Compound; Symmetry; Case; Theory; Remark; Result; measured
Ag2Au2CaBa; P-3m1; -; DFT (PBEsol); -; "VRH Poisson's ratio 0.336; polycrystalline longitudinal sound velocity 3.058 km/s; speed of sound (shear waves, polycrystal) 1.520 km/s; Debye temperature from elastic constants 174.4 K"; -
Al3Au2; P-3m1; -; DFT-LDA; -; enthalpy of formation -0.4 eV atom⁻¹; -
Co3TlAl2; P4/mmm; -; r2SCAN meta-GGA; -; volume 13 Å³/atom; -
Na8Se3S; Pm-3m; -; DFT (PBEsol); -; incompressibility 27 GPa; -
In2Nb; P4/mmm; -; TM; -; enthalpy of formation -0.1 eV atom⁻¹; -
Li2CsSeCl; I4mm; -; PET-OMAD-S (machine-learned potential); -; "elastic modulus C44 8.29 GPa; VRH Poisson's ratio 0.214; polycrystalline longitudinal sound velocity 3.194 km/s; speed of sound (shear waves, polycrystal) 1.927 km/s; Debye temperature from elastic constants 217.2 K"; -
Zn3BeS4; P-43m; [001] axis strained uniaxially by +1.6%; DFT-LDA; -; theoretical lowest direct bandgap 2.788 eV; -
Ge4PbC3; P3m1; -; r2SCAN meta-GGA; without LO-TO splitting; top zone-centre optical mode 799 cm⁻¹; -
ZnCd2Se3; I-4m2; pressure: 1.5 GPa; r2SCAN meta-GGA; -; ΔV/V_0 -2.488 %; -
AsNS2F6; C2/m; pressure: 1.5 GPa; HSE06+D3(BJ); -; volume 15 Å³/atom; -
AlSb; -; pressure: 3 GPa; DFT (PBEsol); -; volume 28 Å³/atom; AlSb (F-43m) at ambient pressure: volume 28.86 Å³/atom (diffraction)
Ba4P2IBr; P2/m; -; PBEsol+SOC; -; enthalpy of formation -1.6 eV atom⁻¹; -
KClF2; C2/m; -; AFQMC; -; cohesive energy (E_coh) 2.725 eV atom⁻¹; -
SrMgPdGe2; I-4m2; -; r2SCAN meta-GGA; -; volume 21 Å³/atom; -
Ru3Pd3Ta2Si4; I4/mmm; -; HISS; -; "N(E) within ~0.4 eV of E_F 0.457 states/eV per atom; E_mix (ref. TaRu3Si2 and TaPd3Si2, both P4/mmm) 88.94 meV per atom"; -
Ca2Ba2O2SeTe; P3m1; -; HSE06 hybrid DFT; -; theoretical lowest direct bandgap 2.991 eV; -
SnMgK2Se4; I-4; -; DD-RSH-CAM; -; theoretical band gap E_g 3.6 eV; -
SnTaHf2; Ama2; -; PET-OMat-S (machine-learned potential); -; incompressibility 120 GPa; -
AgCu; Pm-3m; on the lattice of PdCu; r2SCAN meta-GGA; -; N(E) within ~0.2 eV of E_F 0.278 states/eV per atom; -
ZnHg3Se2Te2; Cmm2; -; r2SCAN meta-GGA; without LO-TO splitting; top zone-centre optical mode 192 cm⁻¹; -
MoZrC; P31m; -; HSE06 hybrid DFT; doubtful: it includes the strain energy of another functional's geometry; enthalpy of formation -0.5 eV atom⁻¹; -
Al2Ga2InSb5; Cm; -; PET-OMat-S (machine-learned potential); -; enthalpy of formation -0.1 eV atom⁻¹; -
PtCoSi4; P4/mmm; -; DFT (PBEsol); doubtful: the cell and its end members may not have kept one structure; E_mix (ref. CoSi2 and PtSi2, both Fm-3m) -11.83 meV per atom; -
TlKGe; P-6m2; -; MACE-MPA-0 (machine-learned potential); -; "modulus of rigidity (Hill average) 9.02 GPa; Young's modulus (Voigt–Reuss–Hill average) 23.21 GPa; elastic modulus C11 42.58 GPa; elastic modulus C12 23.26 GPa; elastic modulus C13 6.56 GPa; elastic modulus C33 21.84 GPa"; -